At the r2SCAN level, BiFeO₆PbTi (Imm2) ((100) in-plane biaxial strain of -1%) shows a mean atomic volume of 13 Å³ per atom. At the optB88-vdW level, Ga₂NP (P6̄m2) shows a mean atomic volume of 21 Å³ per atom. According to r2SCAN, CN₄Ta₄V (Cm) has a mean atomic volume of 11 Å³ per atom. According to PBEsol, CoO₂Zn (P3m1) ((0001) in-plane biaxial strain of +1.2%) has a mean atomic volume of 12 Å³ per atom. According to GFN1-xTB (tight binding), Pb₃Se₂Te (P3̄m1) ((0001) in-plane biaxial strain of +1.5%) has a mean atomic volume of 28 Å³ per atom. According to PET-OMat-S (machine-learned potential), BiCdClS₂ (Pnma) ((100) in-plane biaxial strain of -2%) has a mean atomic volume of 24 Å³ per atom. Experimentally, unstrained BiCdClS2 (Pnma) has a volume of 23.76 Å³/atom (293 K, diffraction). According to PBEsol, AuCuSn₂ (Imm2) has a mean atomic volume of 20 Å³ per atom. According to CHGNet 0.3.0 (machine-learned potential), Cu₃Si₂Zn₃ (Pmmm) (under 8 GPa) has a mean atomic volume of 13 Å³ per atom.